Benchmark for tunisite (NaCa2Al4(CO3)4(OH)8Cl)

Volume: expt.: 10.29 Å³/atom (diffraction) | calculated: r2SCAN+rVV10 10.13 Å³/atom
Density: expt.: 2.51 g/cm³ (tunisite) | calculated: r2SCAN+rVV10 2.55 g/cm³